DFT results

Crystal	Symmetry	System	Functional	Remark	Result	expt.
Ru9Re	P-6m2	-	LDA	-	atomic volume 13 Å^3/atom	-
Al5Cu3	Pmm2	uniaxially strained by -0.75% along [001]	PBE	-	DOS within ~0.2 eV of E_F 0.335 states/eV per atom; applied uniaxial stress (σ > 0 for tension) -0.388 GPa	-
α-silicon nitride	-	(0001)-plane biaxial strain: -1.5%	HSE06@PBE	-	computed bandgap energy 6.4 eV	unstrained Si3N4 (P31c): optical gap = 5.6 eV (powder, diffuse reflectance edge)
Ir4GeSi3	R3	-	PET-OMat-S (machine-learned potential)	without LO-TO splitting	top zone-centre optical mode 327 1/cm	-
Ni6FeMn	P4/mmm	(001)-plane biaxial strain: +1.6%	MACE-MPA-0 (machine-learned potential)	-	atomic volume 11 Å^3/atom	-
Ag4Zr3Ge2	P-62m	-	LDA	-	atomic volume 18 Å^3/atom	-
ordered AlP0.5As0.5	P3m1	+3.6% shear, axes [0001] and [1-100]	PBEsol+D3(BJ)-ATM	-	hole effective mass m_h* harmonically averaged over directions 0.356 m0; E(ε) − E(0) 2.801 meV/atom; shear stress component 1.179 GPa	-
Ni4Pt3IrSi8	Pm	-	PBE	-	DOS within ~0.4 eV of E_F 0.273 states/eV per atom	-
thortveitite-type yttrium disilicate	-	-	PBE	doubtful	hole effective mass m_h* harmonically averaged over directions 2.547 m0	-
ordered Ba0.5Sr0.5HfO3	P4/mmm	-	LDA	doubtful: it includes the strain energy of another functional's geometry	E_form -3.9 eV atom⁻¹	-
orthorhombic tridymite (silica)	C2221	uniaxially strained by +2.4% along [100]	PBE	without LO-TO splitting	top zone-centre optical mode 1225 1/cm	unstrained SiO2 (rutile (stishovite), P42/mnm): highest zone-centre phonon = 967 cm⁻¹ (Raman scattering)
Cr2YSbO6	C2/c	-	r2SCAN	-	magnetization M 0.0 μB/atom	-